First-principles data

Lu2Os2O7 (Fd-3m) was studied in r²SCAN, where its optical reflectance for 589 nm light equals 16.40 %, its RI at 589 nm equals 2.359, its k at 589 nm equals 0.070, its RI at 193 nm equals 2.670 and its k at 193 nm equals 0.776. Within HSE, CsK2Ag3C6 (C2/m) (on the lattice of RbK2Ag3C6) is found to have a ⟨d_NN⟩ of 1.897 Å and an average Cs-site bond length (8 nearest neighbors) of 3.251 Å. 4H-SiC (P63mc) (+4.5% shear strain between [1-100] and [11-20]) was studied in HSE, where its calculated lowest direct band-gap energy E_dir equals 4.203 eV, its hole effective mass m_h* harmonically averaged over directions equals 0.630 m0, its strain-induced change in total energy equals 13.49 meV/atom and its τ equals 9.354 GPa. In experiments on unstrained SiC (4H, P63mc), the hole mass is 1 m_e (300 K). In experiments on unstrained SiC (cubic, F-43m), the smallest direct gap is 6.0 eV (300 K). HfSn3S7Se (R3m) (-2.4% biaxial strain in the (0001) plane) was studied in GGA-PBEsol, where its cell volume per atom equals 23 Å³/atom. Within GGA-PBEsol, Li3Tl (Fm-3m) is found to have an average DOS within approximately ±0.2 eV of the Fermi level of 0.380 states/eV per atom, a Fermi-surface average of v_F of 8.680 10⁵ m/s, a polycrystalline shear modulus in the Voigt-Reuss-Hill approximation of 14.98 GPa, an aggregate Young's modulus Y (VRH) of 37.66 GPa, a C11 of 33.38 GPa and a C12 of 21.98 GPa. Within r²SCAN, MgAgHg2Te4 (Ama2) is found to have a density of 6.390 g/cm^3, a ⟨d_NN⟩ of 2.782 Å, a unit-cell parameter a of 9.088 Å, a unit-cell parameter b of 9.140 Å, a unit-cell parameter c of 13.06 Å and an average Hg-site bond length (4 nearest neighbors) of 2.830 Å. C7H5BrSe2 (P21) was studied in HSE06+D3(BJ) (remark: doubtful: it includes the strain energy of another functional's geometry), where its formation energy equals 0.2 eV per atom. Within GGA-PBEsol, Pd3Si (Pm-3m) is found to have a cell volume per atom of 14 Å³/atom. Within HISS, Ir4NiCu5 (P3m1) is found to have an average DOS within approximately ±0.2 eV of the Fermi level of 0.382 states/eV per atom, an electron spin polarization in an energy window around E_F of -8.38 % and a highest spin magnetic moment among all atomic sites of 1.254 μ_B. Within r²SCAN, CuAlSiO4 (I-4) is found to have an effective mass of electrons of 0.45 m0. Ni8N (Fm-3m) (+1.5% uniaxial strain along [001], other dimensions held) was studied in GGA-PBEsol, where its average DOS within approximately ±0.2 eV of the Fermi level equals 1.417 states/eV per atom, its electron spin polarization in an energy window around E_F equals -42.59 %, its highest spin magnetic moment among all atomic sites equals 0.622 μ_B, its magneto-crystalline anisotropy energy per atom (positive values indicate an easy axis) equals -0.004 meV/atom, its volumetric magnetocrystalline anisotropy K_mc (positive for easy axis, negative for easy plane) equals -0.063 MJ/m³ and its atomic orbital magnetic moment (most magnetic element) equals 0.022 μ_B. Within r²SCAN, CuAu-I-type MnPd is found to have a unit-cell parameter a of 2.891 Å, a unit-cell parameter c of 3.565 Å, a density of 8.990 g/cm^3 and a ⟨d_NN⟩ of 2.713 Å. When it is measured, a = 2.877, c = 3.585 Å (diffraction).